Simulation summary

1. orthorhombic Ti2ZrBa3O9 [Pmm2], P = 6 GPa: PET-OMAD-S (machine-learned potential) average volume per atom 12.9 A^3/atom
2. Si3CGe2 [P3m1]: LDA DOS within ~0.2 eV of EF 0.137 states/eV per atom
3. hexagonal GaGe [P63mc]: MS2 DOS within ~0.2 eV of EF 0.368 states/eV per atom
4. Bi2S3, two-dimensional structure, biaxial strain ε∥ = -1%: PET-OMat-S (machine-learned potential) ΔE vs. the undeformed cell 0.937 meV/atom, average in-plane stress (tensile positive) -0.372 N/m
5. orthorhombic Ag2Mg [Cmcm]: r²SCAN DOS within ~0.4 eV of EF 0.297 states/eV per atom
6. tetragonal HgCl [I41/amd]: GGA-PBEsol density 7.863 g cm⁻³, ⟨dNN⟩ 2.658 Å, a-axis length 6.427 Å, ⟨d⟩ from the Hg site to its 2 NNs 2.658 Å [observed: HgCl (calomel, I4/mmm): density = 6.97 g/cm³ (single crystal, 293 K)]
7. trigonal InScYN3 [P3m1]: r²SCAN formation energy per atom -1.33 eV/atom
8. Ga2Al3P5 [I-4m2], at 6 GPa: r²SCAN directional harmonic mean hole mass ⟨1/mh*⟩⁻¹ 0.326 mₑ
9. L12 FeNi3 [Pm-3m]: GGA-PBEsol a-axis length 3.487 Å, density 9.080 g cm⁻³, ⟨dNN⟩ 2.466 Å, shortest Fe–neighbor distance in the first coordination shell 2.466 Å, distance from Fe to its farthest first-shell neighbor 2.466 Å [observed: a = 3.552 Å (ordered Cu3Au type)]
10. tetragonal Al3Mo [I4/mmm]: GGA-PBEsol formation energy per atom -0.25 eV/atom
11. LiMg2Pt [Fm-3m]: GGA-PBE formation energy per atom -0.63 eV/atom
12. tetragonal Al5P4As [I-4]: TPSS average volume per atom 21.2 A^3/atom
13. TiSiTe2 [Pmm2]: rev-vdW-DF2 DOS at EF 0.527 states/eV per atom
14. monoclinic HfO2: LDA average volume per atom 11.0 A^3/atom [observed: volume = 11.53 Å³/atom (diffraction)]
15. Mg2SSe [R-3m], -2.4% biaxial strain in the (11-20) plane: GGA-PBEsol (remark: without LO-TO splitting) highest-frequency Γ mode without LO–TO splitting 355 cm-1
16. orthorhombic Pt5PdGe3 [Amm2]: GGA-PBEsol a-axis length 3.448 Å, length of lattice vector b 11.75 Å, c-axis lattice parameter 6.710 Å, density 15.88 g cm⁻³, ⟨dNN⟩ 2.498 Å, shortest Ge–neighbor distance in the first coordination shell 2.443 Å
17. Ba2TiSnO6 [P4/mmm], -1.6% biaxial strain in the (100) plane: HSE06 calculated direct band gap 3.500 eV
18. rhombohedral ReSSe [R3m]: LDA formation energy per atom -0.30 eV/atom
19. cubic Cd4S3Se [P-43m], under uniaxial strain of -2% in the [110] direction: PET-OMAD-S (machine-learned potential) average volume per atom 25.4 A^3/atom
20. CsHgSb [P63/mmc]: PET-MAD-S 1.6+D3(BJ) (machine-learned potential) bulk modulus 23 GPa
21. trigonal Mo4Ta2CN5 [P3m1], biaxially strained by -2% in the (0001) plane: GGA-PBE average volume per atom 10.2 A^3/atom
22. hexagonal Ti2TaC2Si [P-6m2]: SevenNet-0 (machine-learned potential) formation energy per atom -0.83 eV/atom
23. monoclinic MoSnTe4 [P2/m]: WC DOS within ~0.2 eV of EF 0.668 states/eV per atom
24. Ti4Ta3VC8 [C2/m], -2.4% uniaxial strain along [001]: r²SCAN average volume per atom 10.3 A^3/atom
25. rhombohedral W2NbTa2C5 [R-3m]: GGA-PBEsol (remark: doubtful) DOS within ~0.2 eV of EF 0.324 states/eV per atom
26. tetragonal SmB5P [P4mm], under uniaxial strain of +2.4% in the [001] direction: GGA-PBE average volume per atom 11.8 A^3/atom
27. hexagonal TaWSi2 [P-6m2]: GGA-PBEsol formation energy per atom -0.24 eV/atom
28. tetragonal MoW3O12 [P4mm], biaxially strained by +0.8% in the (001) plane: GGA-PBE (001) out-of-plane strain -0.855 %
29. trigonal Sb4SeS [P3m1]: PET-OMAD-S (machine-learned potential) (remark: doubtful: it includes the strain energy of another functional's geometry) formation energy per atom -0.11 eV/atom
30. CdSnSSe [R3m]: SevenNet-l3i5 (machine-learned potential) formation energy per atom -0.44 eV/atom
31. orthorhombic TaZrSiGe [Pmm2], P = 16 GPa: GGA-PBE DOS within ~0.2 eV of EF 0.421 states/eV per atom
32. rocksalt LiCl [Fm-3m], biaxially strained by -1% in the (110) plane: PET-OMAD-S (machine-learned potential) ΔE vs. the undeformed cell 0.774 meV/atom, half-trace of the in-plane stress tensor (compression negative) -0.794 GPa